First-principles data

[SevenNet-l3i5 (machine-learned potential)] InAl₄P₃As₂ (No. 44), under biaxial strain of -1.2% in the (001) plane: volume = 23 Å³ per atom
[DFT (PBEsol)] La₂SbO₂ (No. 139): volume = 22 Å³ per atom
[r2SCAN meta-GGA] MgSO4 (Pmn21): volume = 11 Å³ per atom; vs measured: MgSO4 (Pnma): volume 11.35 Å³/atom (diffraction)
[HSE06 hybrid DFT] In₂AlAs₂Sb (No. 8): volume = 28 Å³ per atom
[DFT (PBEsol)] BaCu₂Si (No. 59): volume = 20 Å³ per atom
[SevenNet-0 (machine-learned potential)] Lu2Zr2Ag (I4/mmm) (remark: doubtful: it relaxed to a cell whose proportions differ from the given one's by over 8%): volume = 25 Å³ per atom
[PET-OMAD-S (machine-learned potential)] Na3As-type Na₃Sb: volume = 29 Å³ per atom; vs measured: volume 29.48 Å³/atom (diffraction)
[DFT (PBEsol)] LaPbO₂Br (No. 107), under biaxial strain of +2% in the (001) plane: volume = 22 Å³ per atom